compound; space group; system; method; remark; result; measured
double perovskite Ba2YNbO6; -; +1.8% shear strain between [110] and [001]; DFT (PBEsol); without LO-TO splitting; highest optical phonon frequency at Γ 805 1/cm; unstrained Ba2YNbO6 (Fm-3m): highest zone-centre phonon 806 cm⁻¹ (powder, Raman)
HfTiN; Cmmm, no. 65; +2.4% uniaxial strain along [001]; DFT (PBEsol); -; "maximum distance from Ti to its first-shell neighbors 2.109 Å; ⟨ε_⊥⟩ -0.509 %"; -
Ge2ZrSiO6; Amm2, no. 38; -; DFT (r2SCAN); -; conduction-band effective mass 0.48 mₑ; -
Ba2ZrTiO6; P4/mmm, no. 123; +3% uniaxial strain along [110]; DFT (PBEsol); -; volume per atom 13.8 Å^3/atom; -